r2SCAN+D4 run on HSiAsO3 (Pnma) finished: density = 3.01 g/cm³, energy above competing phases = 345 meV/atom
hybrid DFT (HSE06) run on NaCu7Ga8O16 (No. 1) finished: theoretical band gap = 1.64 eV
DFT (r2SCAN) run on Cr4Al (I4/m) finished: largest atomic moment = 2.46 μB, magnetisation = 0.00 T, lead of parallel spins over the best other order = -300 meV per magnetic atom
r2SCAN+rVV10 run on NaDySe2 (R-3m) finished: shear modulus = 30 GPa, Young's modulus = 74 GPa
DFT (r2SCAN) run on LaMnFeGe2 (I-4m2) finished: bulk modulus = 86 GPa
DFT (r2SCAN) run on Fe8Zn (No. 139) finished: theoretical band gap = 0.00 eV
DFT (r2SCAN) run on Sr7PbRh8Te8O48 (No. 1) (remark: the magnetic order is undecided) finished: net magnetic moment = 0.03 μB/atom
DFT (r2SCAN) run on Hf36AgGe12N12 (Pm), no spin finished: formation energy = -1.09 eV/atom
DFT (r2SCAN) run on Mg5NbRh6 (No. 164), (01-12) facet finished: surface energy = 1.99 J/m2
DFT (PBEsol) run on W3Cr5 (Amm2) finished: formation energy = 0.10 eV/atom
DFT (r2SCAN) run on spinel cadmium aluminum oxide finished: formation energy = -2.69 eV/atom; vs observed: formation enthalpy = -1917 kJ/mol (298 K, Kubaschewski's thermochemical tables)
r2SCAN+U+rVV10 run on GaMoO4 (No. 12), (20-1) facet finished: ionization energy = 6.23 eV
DFT (r2SCAN) run on Zr2ON2 (No. 12) finished: bulk modulus = 221 GPa
DFT (r2SCAN) run on Ca3AlAs3 (Pnma) finished: energy of the cheapest swap of two unlike atoms = 1.94 eV
r2SCAN+rVV10 run on MgZn2Te3 (No. 9), chlorine interstitial finished: binding energy of one added Cl atom = -0.19 eV, volume that one added Cl atom takes up = 25.1 Å³, change of the cell's net moment with one Cl atom added = 1 μB
r2SCAN+rVV10 run on Y6Cu2Ag (No. 189), (21-30) facet finished: surface energy = 1.32 J/m2
the study of adsorption in HSE06 (starting from r2SCAN's structures) run on HfWSi (Pnma), (112) surface finished: adsorption energy of O by HSE06 = -2.39 eV
r2SCAN+rVV10 run on Cu2Zn (No. 164), (01-12) facet finished: surface energy = 1.68 J/m2
r2SCAN+rVV10 run on dihafnium silicide (Hf2Si) (No. 140) finished: formation energy = -0.81 eV/atom; vs observed: formation enthalpy = -190 kJ/mol (298 K)
OFR2 run on SrPr4Sn15 (No. 123) finished: volume = 26.6 Å³/atom
DFT (r2SCAN) run on BaPt2O6 (No. 162) finished: formation energy = -1.15 eV/atom
DFT (r2SCAN) run on Sc5Pd2Ga5 (No. 71), (130) facet (remark: perhaps lowered by a distortion) finished: surface energy = 1.33 J/m2
r2SCAN+rVV10 run on BaCu4Al8 (I4/mmm) finished: net magnetic moment = 0.00 μB/atom
DFT (r2SCAN) run on Cr2VO6 (P42/mnm) finished: net magnetic moment = 0.56 μB/atom
DFT (r2SCAN) run on CaFe6Al6 (No. 71) finished: shear modulus = 80 GPa, Young's modulus = 195 GPa
r2SCAN+rVV10 run on Mn2GeSe4 (No. 62) finished: density = 5.13 g/cm³, energy above competing phases = 0 meV/atom, cohesive energy = 3.77 eV/atom; vs observed: Mn2GeSe4 (orthorhombic): density = 5.062 g/cm³ (X-ray density from lattice parameters)
DFT (r2SCAN) run on SrAu10Zn2 (No. 69), (111) facet finished: surface energy = 0.86 J/m2
r2SCANh run on Ti2GaN MAX phase finished: density = 5.83 g/cm³, energy above competing phases = -42 meV/atom; vs observed: density = 5.73 g/cm³ (hexagonal, from lattice parameters)
hybrid DFT (HSE06) run on Sc2SnSe4 (No. 227) finished: theoretical band gap = 1.17 eV
DFT (r2SCAN) run on BaYAgSe3 (No. 63) finished: bulk modulus = 47 GPa
DFT (r2SCAN) run on Mn2Fe3Al4 (No. 12), (110) facet finished: surface energy = 1.76 J/m2
r2SCAN+rVV10 run on Y3ZrN4 (No. 65) finished: volume = 13.7 Å³/atom